crystal  symmetry  system  functional  remark  result  observed
TiTa<sub>2</sub>Ge<sub>3</sub>Si<sub>3</sub>  C2, no. 5  (001) facet, 20.0 Å thick film  r2SCAN+rVV10  doubtful: it includes the strain energy of another functional's geometry  surface energy 2.52 J/m2  -
Ca<sub>2</sub>ScSbO<sub>6</sub>  P2<sub>1</sub>/c, no. 14  (010) facet, 5.6 Å thick film  HISS+SOC  -  ionisation energy 7.07 eV  -
ordered Rb<sub>0.5</sub>K<sub>0.5</sub>Au  Amm2, no. 38  -  DFT-r2SCAN  -  harmonic average of the effective mass of holes over crystal directions 0.309 m_0  -
Ag2GeSSe2  Cmc21  -  DFT-HSE06  -  atomic volume 24.8 Å³ per atom  -
Pt-Ni-Cu compound Pt<sub>2</sub>NiCu<sub>5</sub>  R3m, no. 160  (11-20) facet, 6.6 Å thick film  DFT-PBEsol  -  vacuum work function 4.76 eV  -
B<sub>3</sub>N<sub>2</sub>P  I-4m2, no. 119  (100) facet, 5.5 Å thick film  DFT-HSE06  -  calculated minimum direct energy gap 2.418 eV  -
TaPt6Al  P4/mmm  neutral Al vacancy, 32-atom cell, from the pure elements  DFT-PBEsol  -  formation enthalpy 2.83 eV  -
tetradymite-type Sb2SeTe2  R-3m  Bi substituting for Sb, 1 in 14  B3PW91  -  calculated largest gap near E<sub>F</sub> 0.889 eV; calculated highest occupied to lowest unoccupied eigenvalue gap 0.889 eV  undoped Sb2SeTe2 (R-3m): band gap = 0.34 eV (296 K, optical transmission)
Ti-Nb-Co compound Ti<sub>3</sub>NbCo<sub>2</sub>  P4/mmm, no. 123  -  DFT-r2SCAN  -  atomic volume 14.4 Å³ per atom  -
Hf<sub>4</sub>TaN<sub>4</sub> (hafnium tantalum nitride)  I4/m, no. 87  (001) facet, 6.8 Å thick film  PET-OMat-S (machine-learned potential)  -  surface energy 1.34 J/m2  -
In2Ge2O7  Fd-3m  -  TM  -  formation energy from the elements -1.81 eV/atom  -
Heusler NbCo<sub>2</sub>Al  Fm-3m, no. 225  -  rVV10  -  electronic DOS in a window of about ±0.4 eV centered on the Fermi energy 0.444 states/eV per atom; maximum atom-resolved spin moment 1.012 μB  ordered moment = 0.67 μB (for Co)
Sr-Pt-Pd-Ga compound Sr<sub>2</sub>Pt<sub>4</sub>PdGa<sub>3</sub>  P-4m2, no. 115  -  r2SCAN+SOC  -  electronic DOS in a window of about ±0.4 eV centered on the Fermi energy 0.415 states/eV per atom  -
Ca3AsP2  P-62m  neutral Ca vacancy (site 1 of 2), 36-atom cell, from the pure elements  optPBE-vdW  doubtful: it includes the strain energy of another functional's geometry  formation enthalpy 3.91 eV  -
Rb<sub>2</sub>ScInCl<sub>6</sub> (rubidium scandium indium chloride)  R-3, no. 148  neutral Cl vacancy defect (Vac<sub>Cl</sub>), 30 atoms/cell  r2SCAN0  -  calculated largest gap near E<sub>F</sub> 2.486 eV; calculated highest occupied to lowest unoccupied eigenvalue gap 2.467 eV; total magnetization of the cell 1 μB; maximum atom-resolved spin moment 0.233 μB  -
HfZr<sub>3</sub>NbS<sub>10</sub> (hafnium zirconium niobium sulfide)  P3m1, no. 156  -  TM  -  electronic DOS in a window of about ±0.4 eV centered on the Fermi energy 0.218 states/eV per atom  -